Calculations on TaNbCN (P-6) with MACE-MPA-0 (machine-learned potential) yield a C44 of 81.77 GPa, a Poisson's ratio (Hill) of 0.370, a longitudinal acoustic velocity (polycrystalline average) of 5.963 km s⁻¹, an isotropic aggregate VS of 2.712 km s⁻¹ and a ΘD (elastic) of 399.6 K.
With GW (G0W0@PBE), we obtain for wurtzite gallium monophosphide (P63mc) (+1.5% (0001) biaxial strain) a theoretical Eg of 1.85 eV. As measured, GaP (P63mc) has a band gap of 2.19 eV (nanostructure, film, 10 K, photoluminescence excitation).
With PBEsol, we obtain for YSc2InN4 (P2/m) (+2.25% (001) biaxial strain) a cell length a of 5.739 Å, a lattice parameter b of 3.343 Å, a c-axis lattice parameter of 5.640 Å, a density of 5.729 g/cm^3, a mean NN distance of 2.295 Å and a smallest first-neighbour distance of nitrogen of 2.255 Å.
Calculations on K6ZnS4 (P63mc) (-0.75% strain applied along the [11-20] axis) with PBEsol (remark: doubtful) yield a direction-averaged hole mass mh (harmonic mean) of 1.404 m_0.
Calculations on 3R-MoSSe (4 GPa) with PBE+D3(BJ) yield a volumetric strain of -5.864 %.
With PBEsol, we obtain for a sheet of WSeTe (+4.8% biaxial strain in its plane) (remark: without LO-TO splitting) a maximum zone-center phonon frequency (no LO-TO splitting) of 268 1/cm.
Calculations on cobalt monoaluminide (C2/m) (-1% (010) biaxial strain) with PET-OMat-S (machine-learned potential) yield an energy relative to the unstrained structure of 2.008 meV per atom and an average in-plane stress (tensile positive) of -2.659 GPa.
With PBE, we obtain for Ni2AgSn (Fm-3m) (+1.6% (111) biaxial strain) a volume per atom of 15.1 Å³ per atom.